Task: estimate the PBE0@PBE result for the (0 1 0) surface plane of sinoite (Si₂N₂O) (11.0 Å thick film).
Answer: calculated minimum direct energy gap 5.489 eV

Q: What does DFT (PBEsol) give for the (1 0 0) surface plane of monoclinic ordered CoGe₀.₄Si₀.₆ [C2/m] (17.9 Å thick film)?
A: The surface energy is 0.8 J m-2.

Task: estimate the vdW-DF-C09 result for the (112̄0) surface plane of trigonal magnesium cadmium zinc oxide MgCdZnO₃ [P3m1] (10.1 Å thick film).
Answer: E_vac − E_CBM 4.3 eV

Task: estimate the DFT (PBEsol) result for tetragonal silver copper gallium selenide AgCuGa₂Se₄ [I4̄].
Answer: a 5.738 angstrom and unit-cell edge length c 11.21 angstrom

As measured, Fe (Fm-3m) has a volume of 11.58 Å³/atom (diffraction).
Task: estimate the DFT (PBEsol) result for cubic Fe [Fm3̄m] (remark: doubtful).
Answer: volume 10 A^3/atom

Task: estimate the PET-OMAD-S (machine-learned potential) result for the Ir_Os defect in rhombohedral osmium silver sulfide OsAgS₃ [R3c] (sublattice concentration 1/6).
Answer: ΔE_sub -0.4 eV

Q: What does PBE+D3 give for a (001) film of SiO2 (about 7 Å thick, with Se for the outermost O)?
A: The E_vac − E_CBM is 4.0 eV.

Q: What does DFT (r2SCAN) give for orthorhombic ordered Sn₀.₅Ge₀.₅ [Pmna]?
A: The mean density of states in a window of roughly ±0.2 eV centred on EF is 0.069 states/eV per atom.

Q: What does DFT (PBE) give for the (0 1 0) surface plane of monoclinic ordered Hf₀.₅Ti₀.₅Si [P2₁/m] (3.7 Å thick film)?
A: The work function Φ is 4.2 eV.

Task: estimate the DFT (PBE) result for the (112̄0) surface plane of trigonal In₃PAs₂ [P3m1] (8.6 Å thick film).
Answer: surface energy 0.5 J m-2

Q: What does DFT (PBEsol) give for rhombohedral Hg₂AsI [R3m]?
A: The a is 4.500 angstrom, the unit-cell edge length c is 22.86 angstrom, the mass density is 7.491 g cm⁻³, the ⟨dNN⟩ is 2.675 angstrom and the closest atom–atom distance is 2.532 angstrom.

Task: estimate the SevenNet-0 (machine-learned potential) result for orthorhombic PtNiGeSi [Pmn2₁].
Answer: K0 140 GPa